Computed values

With hybrid DFT (HSE06), we obtain for W3Co2Al3 (P-62m) (constrained to the Ti3Co2Al3 lattice) an average DOS within approximately ±0.2 eV of the Fermi level of 0.576 states/eV per atom.

With hybrid DFT (HSE06), we obtain for MnSe5F (P1) an average DOS within approximately ±0.2 eV of the Fermi level of 0.117 states/eV per atom, a spin polarization P close to the Fermi level of 18.11 % and a maximum site-projected spin moment of 4.512 μB.

With hybrid DFT (HSE06), we obtain for W2MoCo3 (Pmm2) an average DOS within approximately ±0.2 eV of the Fermi level of 0.615 states/eV per atom.

Calculations on AgCu4CoSn2 (Pmm2) (-2% (010) biaxial strain) with DFT (PBEsol) (remark: doubtful) yield an average DOS within approximately ±0.2 eV of the Fermi level of 0.570 states/eV per atom, a spin polarization P close to the Fermi level of -19.44 %, a maximum site-projected spin moment of 0.512 μB and an E(ε) − E(0) of 7.044 meV atom⁻¹.

Calculations on AgPt4Zn3 (I4/mmm) with DFT (LDA) yield an average DOS within approximately ±0.2 eV of the Fermi level of 0.273 states/eV per atom.

With r2SCAN+rVV10, we obtain for Pb3Ni2S5 (Cmmm) an average DOS within approximately ±0.2 eV of the Fermi level of 0.550 states/eV per atom.

With DFT (LDA), we obtain for Rb2K2SnBi2 (R-3m) an average DOS within approximately ±0.2 eV of the Fermi level of 1.016 states/eV per atom.

With hybrid DFT (HSE06), we obtain for Mo5Pt3Ni2 (Cm) (at 10 GPa) an average DOS within approximately ±0.2 eV of the Fermi level of 0.548 states/eV per atom.

With hybrid DFT (HSE06), we obtain for CrB-type VB (Cmcm) an average DOS within approximately ±0.2 eV of the Fermi level of 0.201 states/eV per atom and an average electron speed at the Fermi level of 4.989 10⁵ m/s.

Calculations on Ti6CrSb2 (Amm2) ([001] axis strained by +2%, remaining dimensions unchanged) with DFT (r2SCAN) yield an average DOS within approximately ±0.2 eV of the Fermi level of 1.005 states/eV per atom.

Calculations on Ca3TaO6 (C2/m) (+4.5% equibiaxial strain in (100), other strain components zero) with DFT (PBEsol) yield an average DOS within approximately ±0.2 eV of the Fermi level of 0.945 states/eV per atom, an E(ε) − E(0) of 42.69 meV atom⁻¹ and a mean in-plane stress σ∥ (positive = tensile) of 10.46 GPa.

With revTPSS, we obtain for CoFe (Cmme) an average DOS within approximately ±0.2 eV of the Fermi level of 0.907 states/eV per atom, an average electron speed at the Fermi level of 3.227 10⁵ m/s, a spin polarization P close to the Fermi level of -60.11 % and a maximum site-projected spin moment of 2.460 μB. Measurements on CoFe (Pm-3m) find an ordered moment of 2.9 μB (for Fe).

With DFT (r2SCAN), we obtain for Sc4AsS4 (C2/m) (+4.5% uniaxial strain along [100], other dimensions held) an average DOS within approximately ±0.2 eV of the Fermi level of 0.288 states/eV per atom, an E(ε) − E(0) of 15.20 meV atom⁻¹ and a uniaxial stress (+ tensile, − compressive) of 5.104 GPa.

Calculations on IrB2 (Pmmn) (at 15 GPa) with DFT (PBEsol) yield an average DOS within approximately ±0.2 eV of the Fermi level of 0.262 states/eV per atom.

Calculations on LuCuCoP2 (I-4m2) (constrained to the LaCuCoP2 lattice) with PBEsol+SOC yield an average DOS within approximately ±0.2 eV of the Fermi level of 0.377 states/eV per atom.

With DFT (r2SCAN), we obtain for TaVSi3C5 (Cm) an average DOS within approximately ±0.2 eV of the Fermi level of 0.272 states/eV per atom, a spin polarization P close to the Fermi level of 54.58 % and a maximum site-projected spin moment of 0.600 μB.

With DFT (r2SCAN), we obtain for Ni3AuCu2Bi2 (Amm2) an average DOS within approximately ±0.2 eV of the Fermi level of 0.602 states/eV per atom.

With DFT (r2SCAN), we obtain for Ca2WInO6 (Fm-3m) (at 6 GPa) (remark: doubtful: the average over energy may be far from the value at the Fermi level itself, and can even change the other way) an average DOS within approximately ±0.2 eV of the Fermi level of 0.715 states/eV per atom.

With hybrid DFT (HSE06), we obtain for UIrGa5 (P4/mmm) (+1% uniaxial strain along [100]) an average DOS within approximately ±0.2 eV of the Fermi level of 0.462 states/eV per atom, an E(ε) − E(0) of -1.429 meV atom⁻¹ and a uniaxial stress (+ tensile, − compressive) of 0.738 GPa.

Calculations on NaCl-type InP ([110] axis strained by +2.4%, remaining dimensions unchanged) with DFT (r2SCAN) yield an average DOS within approximately ±0.2 eV of the Fermi level of 0.522 states/eV per atom, an average electron speed at the Fermi level of 6.814 10⁵ m/s, an E(ε) − E(0) of 5.373 meV atom⁻¹ and a uniaxial stress (+ tensile, − compressive) of 3.261 GPa.

With r2SCAN+D3(BJ), we obtain for ZrSnSe2Te2 (P-3m1) an average DOS within approximately ±0.2 eV of the Fermi level of 0.244 states/eV per atom.

Calculations on Fe7Co (Pmmm) with DFT (r2SCAN) yield an average DOS within approximately ±0.2 eV of the Fermi level of 0.591 states/eV per atom, a spin polarization P close to the Fermi level of -55.52 %, a maximum site-projected spin moment of 2.903 μB and an orbital magnetic moment of the most magnetic element of 0.047 μB.

With DFT (LDA), we obtain for In2AlAs2Sb (P-3m1) (-1.5% equibiaxial strain in (0001), other strain components zero) an average DOS within approximately ±0.2 eV of the Fermi level of 0.453 states/eV per atom.

With DFT (LDA), we obtain for Nb2Se (P4/nmm) an average DOS within approximately ±0.2 eV of the Fermi level of 0.672 states/eV per atom.

With LDA (VWN), we obtain for Rb2HgF6 (Fm-3m) an average DOS within approximately ±0.2 eV of the Fermi level of 0.949 states/eV per atom.

Calculations on Zr6FeAl2 (P-62m) with DFT (r2SCAN) yield an average DOS within approximately ±0.2 eV of the Fermi level of 1.058 states/eV per atom.

With DFT (LDA), we obtain for V3PtN (Pm-3m) an average DOS within approximately ±0.2 eV of the Fermi level of 0.897 states/eV per atom.

Calculations on L12 Ag3In with DFT (PBEsol) yield an average DOS within approximately ±0.2 eV of the Fermi level of 0.295 states/eV per atom, an average electron speed at the Fermi level of 12.24 10⁵ m/s, a G_Hill of 26.93 GPa, an E_VRH of 74.35 GPa, a single-crystal elastic constant C11 of 119.5 GPa and a single-crystal elastic constant C12 of 95.50 GPa. In the lab, Ag3In (alloy, P63/mmc) shows a Young's modulus of 82.3 GPa (303 K, nanoindentation).

Calculations on Ta2Si (I4/mcm) (+1.6% axial strain in the [100] direction) with DFT (LDA) yield an average DOS within approximately ±0.2 eV of the Fermi level of 0.571 states/eV per atom.

Calculations on In3AsSb2 (Cm) (+0.8% axial strain in the [010] direction) with SG4 yield an average DOS within approximately ±0.2 eV of the Fermi level of 0.404 states/eV per atom.

Calculations on Cu2Zn3Ga3 (R32) with DFT (PBEsol) yield an average DOS within approximately ±0.2 eV of the Fermi level of 0.185 states/eV per atom.

Calculations on PtPdSi (Amm2) with DFT (PBEsol) yield an average DOS within approximately ±0.2 eV of the Fermi level of 0.209 states/eV per atom.